First-principles data

Task: estimate the HSE06 result for IrLaH6 (R-3m).
Answer: calculated band-gap energy 3.55 eV

Task: estimate the HSE06 result for K3NCl6 (C2/m).
Answer: calculated band-gap energy 3.87 eV

Q: What does HSE06 give for CaRbAs (P4/nmm)?
A: The calculated band-gap energy is 2.11 eV.

Task: estimate the HSE06 result for Bi2ZnMgBa (P2/m).
Answer: calculated band-gap energy 0.37 eV

Task: estimate the r²SCAN+U result for PdNiRb2F6 (I4/mmm).
Answer: calculated band-gap energy 2.22 eV

Task: estimate the HSE06 result for Tl2TeBr6 (P4/mnc).
Answer: calculated band-gap energy 2.72 eV
Experiment gives Tl2TeBr6 (P4/mnc) an optical gap of 2.06 eV (optical).

Q: What does HSE06 give for MgYCsTe2S (Cmcm)?
A: The calculated band-gap energy is 2.48 eV.

Task: estimate the HSE06 result for VLiN2 (Pna2_1).
Answer: calculated band-gap energy 2.33 eV

Task: estimate the r²SCAN+rVV10 result for Li4(B12H12)Cl2 (R-3).
Answer: calculated band-gap energy 5.37 eV

Q: What does HSEsol give for Fr2HfCl6 (P-3m1)?
A: The calculated band-gap energy is 5.52 eV.

Q: What does r²SCAN+U give for Cs2AgCrBr6 (Fm-3m)?
A: The calculated band-gap energy is 1.42 eV.

Task: estimate the DD-r²SCANH with spin-orbit coupling result for Pb2K2O3 (I2_13).
Answer: calculated band-gap energy 2.42 eV

Q: What does r2SCAN give for Na2CsSb (Pmmn)?
A: The calculated band-gap energy is 0.83 eV.

Q: What does r²SCAN+rVV10 give for MgNiFe2O6 (R-3)?
A: The calculated band-gap energy is 0.53 eV.

Task: estimate the HSE06+D3 result for CNBr3 (Pnma).
Answer: calculated band-gap energy 4.61 eV

Task: estimate the r2SCAN result for CsNaSnO3 (Cmcm).
Answer: calculated band-gap energy 2.53 eV

Q: What does HSEsol give for Al2ZnSb2Te (Cm)?
A: The calculated band-gap energy is 1.37 eV.

Q: What does HSEsol give for Sn2ZnBaSe6 (P1)?
A: The calculated band-gap energy is 2.14 eV.

Q: What does DD-RSH-CAM with spin-orbit coupling give for indium(I) bromide (Pm-3m)?
A: The calculated band-gap energy is 1.39 eV.
When InBr (Cmcm) is measured, the band gap is 2.13 eV (an indirect exciton gap, at 2 K, by wavelength-modulated absorption, on a single crystal).

Task: estimate the HSE06 result for GaNaTe2 (I4/mcm).
Answer: calculated band-gap energy 0.86 eV

Task: estimate the r2SCAN result for Mn4As3O (Pm).
Answer: calculated band-gap energy 0.00 eV

Task: estimate the r2SCAN result for silver tricyanomethanide (R-3c).
Answer: calculated band-gap energy 2.97 eV

Q: What does r2SCAN give for ZrAl3MgN5 (R3m)?
A: The calculated band-gap energy is 2.04 eV.

Task: estimate the HSE06 result for WNb2Ba4O12 (R3m).
Answer: calculated band-gap energy 4.18 eV

Task: estimate the HSE06 result for zinc-blende ZnTe.
Answer: calculated band-gap energy 2.23 eV
As measured, it has a band gap of 2.26 eV (bulk).

Q: What does HSE06 give for MgCuLuS3 (Cmcm)?
A: The calculated band-gap energy is 2.23 eV.

Q: What does r2SCAN give for AgBI4 (Cc)?
A: The calculated band-gap energy is 2.96 eV.

Task: estimate the HSE06 result for RbPO3 (Cc).
Answer: calculated band-gap energy 6.75 eV

Q: What does r²SCANh give for In3Hf4Ta3O20 (P21)?
A: The calculated band-gap energy is 4.45 eV.

Task: estimate the HSE06+D3 result for BaVS3 (Cmc21).
Answer: calculated band-gap energy 1.57 eV

Task: estimate the HSE06 result for Mg2Al2SbN5 (P1).
Answer: calculated band-gap energy 3.45 eV

Q: What does PBE give for γ-nickel(II) orthosilicate?
A: The calculated band-gap energy is 1.26 eV.